| crystal | space group | method | remark | result | measured |
|---|---|---|---|---|---|
| YIrSi | P213 | PBE | - | atomic volume 20.2 Å^3/atom | - |
| tantalum dioxychloride | P4/mmm, #123 | r2SCAN+rVV10 | - | total magnetic moment per atom 0.00 μB per atom | - |
| AgCs3Cl4 | P-4m2, #115 | r2SCAN+rVV10 | - | total magnetic moment per atom 0.00 μB per atom | - |
| BeZrAs2 | P3m1, #156 | HSE06 | - | total magnetic moment per atom 0.00 μB per atom | - |
| Cd5I8Br2 | I-4, #82 | PBE | - | atomic volume 65.8 Å^3/atom | - |
| K2O2 | Cmce | r2SCAN | - | atomic volume 18.8 Å^3/atom | volume 19.10 Å³/atom (diffraction) |
| InZn2NaS4 | R-3m, #166 | a fit to the RPA's screening (on r2SCAN's bands) | - | inverse screening radius 1.26 Å⁻¹ | - |
| iridarsenite (iridium diarsenide) | - | HSE06 | - | theoretical min. direct gap 1.61 eV | - |
| Mn5Cl8 | P-3m1, #164 | r2SCAN+U+rVV10 | the magnetic order is undecided | largest atomic magnetic moment 4.49 μ_B; μ_0M_s 0.20 T; energy gain of the FM state over the most stable alternative spin configuration -126 meV per magnetic atom | - |
| LiNbWO6 | P-421m | G₀W₀@r2SCAN | - | minimum direct G0W0 band gap (r2SCAN starting point) 4.09 eV; minimum direct gap minus fundamental gap from G0W0 on top of r2SCAN 0.04 eV | - |
| Bi2EuO4Br | P4/mmm, #123 | PBE | - | atomic volume 18.4 Å^3/atom | volume 17.46 Å³/atom (diffraction) |
| CsCrSe2 | R-3m | r2SCAN+rVV10 | - | total magnetic moment per atom 0.00 μB per atom | - |
| MgPb2TeO6 | C2/m, #12 | r2SCAN | - | ρ_calc 8.61 g/cm³; decomposition energy (negative if stable) 2 meV atom⁻¹; cohesive energy 4.28 eV per atom | - |
| FeNi2Cl7 | P1, #1 | r2SCAN+rVV10 | - | largest atomic magnetic moment 3.92 μ_B; μ_0M_s 0.22 T; energy gain of the FM state over the most stable alternative spin configuration -14 meV per magnetic atom | - |
| Bi4Ba8H2O | I4/mmm, #139 | HSE06 | - | theoretical electronic band gap 1.04 eV | - |
| Pb3Cs | Fm-3m, #225 | r2SCAN | - | total magnetic moment per atom 0.00 μB per atom | - |